We ran SevenNet-l3i5 (machine-learned potential) on hexagonal tungstic oxide [No. 191] and found that its cell volume per atom is 16 Å³/atom. Measurements on WO3 (P6/mmm) find a volume of 14.99 Å³/atom (diffraction).
When PtPdSi [No. 216] is calculated with PET-OMat-S (machine-learned potential), the cell volume per atom is 16 Å³/atom.